Computed values

Calculations on YPtNbO6 (Pna21) with r2SCAN meta-GGA yield a net moment of 0.00 μB/atom. Calculations on Ba3SrTi6HO13 (Cmmm) with r2SCAN meta-GGA yield a net moment of 0.00 μB/atom. Calculations on K2BiPaO6 (Pm-3m) with r2SCAN meta-GGA yield a net moment of 0.00 μB/atom. Calculations on monoclinic Li6BiTaO8 (P2) with HSE06 hybrid DFT yield a net moment of 0.00 μB/atom. With r2SCAN meta-GGA, we obtain for hexagonal LiAlC (P63mc) a net moment of 0.00 μB/atom. With r2SCAN meta-GGA, we obtain for orthorhombic MgZnAlO2(BO3) (Pmc21) a net moment of 0.00 μB/atom. With r2SCAN meta-GGA, we obtain for Zr5TaN6 (C2/m) a net moment of 0.00 μB/atom. Calculations on Sr4ZrTi3O12 (Pmmm) with r2SCANh yield a net moment of 0.00 μB/atom. With r2SCAN+rVV10, we obtain for orthorhombic BaCuInS3 (Pmn21) a net moment of 0.00 μB/atom. Calculations on rhombohedral Ag2Ta4O11 (R-3c) with HSE06 hybrid DFT yield a net moment of 0.00 μB/atom. Calculations on orthorhombic Sc2B3C (Cmcm) with r2SCAN meta-GGA yield a net moment of 0.00 μB/atom. Calculations on tetragonal Na2Zn3Sn2S8 (P-4) with r2SCAN meta-GGA yield a net moment of 0.00 μB/atom. With r2SCAN+rVV10, we obtain for LiZn2PSe (R3m) a net moment of 0.00 μB/atom. Calculations on Ge2Nb5S10 (Cmcm) with r2SCAN+rVV10 yield a net moment of 0.00 μB/atom. Calculations on Ni2MnIn (Fm-3m) with r2SCAN meta-GGA yield a net moment of 1.21 μB/atom. In experiments on Ni2MnIn (Fm-3m), the saturation moment per atom is 1.028 μB (5 K, SQUID magnetometry). With r2SCAN+rVV10, we obtain for monoclinic Ag12Ti5SnS18 (P21) a net moment of 0.00 μB/atom. Calculations on monoclinic Hf2B2O7 (P21/m) with HSE06 hybrid DFT yield a net moment of 0.00 μB/atom. Calculations on CuCo2PdTe6 (P-31m) with r2SCAN meta-GGA yield a net moment of 0.00 μB/atom. With DFT-LDA, we obtain for hexagonal Pd3Pt3BeSb2 (P-62m) a net moment of 0.00 μB/atom. Calculations on monoclinic Ta6S with r2SCAN meta-GGA yield a net moment of 0.00 μB/atom. With r2SCAN+rVV10, we obtain for rhombohedral TlCd3TiTa3O14 (R-3m) a net moment of 0.00 μB/atom. Calculations on orthorhombic Nb8O (Fmmm) with r2SCAN meta-GGA yield a net moment of 0.00 μB/atom. Calculations on tetragonal RhZnAl (I4mm) with DFT (PBEsol) yield a net moment of 0.00 μB/atom. With r2SCAN+U, we obtain for rhombohedral KNi4O8 (R-3m) (remark: the magnetic order is undecided) a net moment of 0.08 μB/atom.